{"formula": "cubic CoPaGe", "sg": "No. 216", "xc": "DFT-r2SCAN", "average sound velocity v_m [km s⁻¹]": 2.58, "maximum sound velocity over all directions [km s⁻¹]": 5.24, "minimum acoustic velocity v_min over all propagation directions [km s⁻¹]": 1.92, "polycrystalline acoustic impedance [MRayl]": 49.2, "minimum lattice thermal conductivity at 300 K (Cahill model) [W/(m·K)]": 0.68}
{"formula": "tetragonal Mn2SrSi2", "sg": "No. 139", "xc": "DFT-r2SCAN", "maximum magnetic moment on an individual atom [Bohr magnetons]": 3.65, "μ_0M [T]": 0.00, "Fermi-level spin polarization magnitude [%]": 0.0, "E(lowest non-FM order) − E(FM) [meV per magnetic atom]": -314.5}
{"formula": "PtSiS", "sg": "P21", "xc": "DFT-r2SCAN", "enthalpy of formation [eV/atom]": -0.80}
{"formula": "SrMoN2", "sg": "P63/mmc", "xc": "DFT-PBE", "enthalpy of formation [eV/atom]": -0.61}
{"formula": "ThCl2F2", "sg": "C2/m", "xc": "DFT-r2SCAN", "computed minimum direct band gap [eV]": 4.48}
{"formula": "C38-type AlMnGe", "measured": "density 5.65 g/cm³ (tetragonal)", "xc": "DFT-r2SCAN", "mass per unit volume [g/cm3]": 5.76, "crystal binding energy relative to isolated atoms [eV/atom]": 3.76, "total DOS at the Fermi energy [per eV per atom]": 0.306}
{"formula": "orthorhombic TaLiS3", "sg": "No. 62", "case": "nonmagnetic calculation", "xc": "DFT-r2SCAN", "enthalpy of formation [eV/atom]": -1.24}
{"formula": "cubic AlNbTi2", "sg": "No. 225", "xc": "DFT-r2SCAN", "V/N [Å³/atom]": 16.7}
{"formula": "hexagonal CdKAs", "sg": "No. 194", "case": "compare: structure", "xc": "LDA against the same structure", "total energy in the local density approximation minus that of the lower structure in the attempt's report [meV/atom]": 38}
{"formula": "Ca3InP3", "sg": "Pnma", "xc": "DFT-r2SCAN", "magnetic moment [μ_B/atom]": 0.00}
{"formula": "cubic VLiK2F6", "sg": "No. 225", "xc": "r²SCAN+U", "remark": "the magnetic order is undecided", "maximum magnetic moment on an individual atom [Bohr magnetons]": 1.54, "μ_0M [T]": 0.18, "E(lowest non-FM order) − E(FM) [meV per magnetic atom]": 0.0}
{"formula": "hexagonal IrV2B6", "sg": "No. 187", "xc": "DFT-PBE", "mass per unit volume [g/cm3]": 7.68, "decomposition energy ΔE_d (compound minus competing phases) [meV/atom]": 63, "crystal binding energy relative to isolated atoms [eV/atom]": 6.66, "total DOS at the Fermi energy [per eV per atom]": 0.28}
{"formula": "trigonal Na5CsTe3", "sg": "No. 164", "xc": "r²SCAN+rVV10", "mass per unit volume [g/cm3]": 3.29, "decomposition energy ΔE_d (compound minus competing phases) [meV/atom]": 55, "crystal binding energy relative to isolated atoms [eV/atom]": 2.64}
{"formula": "CaGdTi3N5", "sg": "R3m", "xc": "DFT-r2SCAN", "shear modulus G [GPa]": 154, "elastic modulus (E) [GPa]": 373}
{"formula": "tetragonal MnLiP", "sg": "No. 93", "xc": "DFT-HSE06", "computed minimum direct band gap [eV]": 1.67}
{"formula": "monoclinic NaSbB2O6", "sg": "No. 15", "xc": "a learned potential, on a structure that the potential relaxed and DFT didn't", "V_MLIP (MLIP-relaxed geometry, not DFT-relaxed) [Å³/atom]": 8.93, "formation energy from a machine-learning potential on its own relaxed structure without DFT relaxation [eV/atom]": -2.167, "ML-potential decomposition energy (negative if stable, structure relaxed by the potential and not by DFT) [meV/atom]": 126}
{"formula": "monoclinic Th2GeSi", "sg": "No. 8", "xc": "DFT-r2SCAN", "mass per unit volume [g/cm3]": 9.27, "decomposition energy ΔE_d (compound minus competing phases) [meV/atom]": 74, "crystal binding energy relative to isolated atoms [eV/atom]": 5.85, "total DOS at the Fermi energy [per eV per atom]": 0.52}
{"formula": "orthorhombic Sc2O2ClF", "sg": "No. 59", "xc": "HSE06+D3", "enthalpy of formation [eV/atom]": -3.58}
{"formula": "monoclinic LiAsSe2", "sg": "No. 14", "xc": "r²SCAN+rVV10", "mass per unit volume [g/cm3]": 4.46, "decomposition energy ΔE_d (compound minus competing phases) [meV/atom]": 25, "crystal binding energy relative to isolated atoms [eV/atom]": 3.14}
{"formula": "K2AgCuO4", "sg": "Amm2", "xc": "DFT-HSE06", "computed E_gap [eV]": 2.75}
{"formula": "cubic Th8C", "sg": "No. 225", "xc": "r²SCAN+rVV10", "enthalpy of formation [eV/atom]": -0.06}
{"formula": "hexagonal TaKSe2", "sg": "No. 194", "xc": "DFT-r2SCAN", "magnetic moment [μ_B/atom]": 0.00}
{"formula": "triclinic Fe2LiF6", "sg": "No. 1", "xc": "r²SCAN+U", "remark": "the magnetic order is undecided", "maximum magnetic moment on an individual atom [Bohr magnetons]": 4.06, "μ_0M [T]": 0.23, "E(lowest non-FM order) − E(FM) [meV per magnetic atom]": -13.5}
{"formula": "tetragonal LiKF2", "sg": "No. 122", "xc": "r²SCAN+rVV10", "mass per unit volume [g/cm3]": 2.59, "decomposition energy ΔE_d (compound minus competing phases) [meV/atom]": 55, "crystal binding energy relative to isolated atoms [eV/atom]": 4.11}
{"formula": "trigonal CuAg3F6", "sg": "No. 163", "xc": "r²SCAN+rVV10", "enthalpy of formation [eV/atom]": -1.42}
{"formula": "monoclinic AlCoK2O4", "sg": "No. 5", "xc": "r²SCAN+U", "maximum magnetic moment on an individual atom [Bohr magnetons]": 2.76, "μ_0M [T]": 0.00, "E(lowest non-FM order) − E(FM) [meV per magnetic atom]": -213}
{"formula": "monoclinic Fe2SrN3", "sg": "No. 9", "xc": "DFT-r2SCAN", "maximum magnetic moment on an individual atom [Bohr magnetons]": 2.98, "μ_0M [T]": 0.00, "Fermi-level spin polarization magnitude [%]": 0.0}
{"formula": "monoclinic Fe2BaSe2S2", "sg": "No. 12", "xc": "DFT-r2SCAN", "V/N [Å³/atom]": 24.7}
{"formula": "calcite (CaCO3)", "measured": "volume 12.27 Å³/atom (diffraction)", "xc": "DFT-r2SCAN", "V/N [Å³/atom]": 12.3}
{"formula": "CsAuF3", "sg": "I4/mmm", "xc": "DFT-HSE06", "computed E_gap [eV]": 1.52}
{"formula": "orthorhombic ZrMgF6", "sg": "No. 63", "xc": "DFT-r2SCAN", "remark": "or more", "electron effective mass in the heaviest direction [mₑ]": 50}
{"formula": "monoclinic CoCrO7P", "sg": "No. 4", "case": "metal: Li, role: cathode", "xc": "r²SCAN+U", "V_avg (vs. Li, lower cutoff 1.5 V) [V]": 3.16, "Li storage capacity down to 1.5 V [mAh/g]": 633, "relative volume change upon reaction with lithium down to 1.5 V [%]": 6}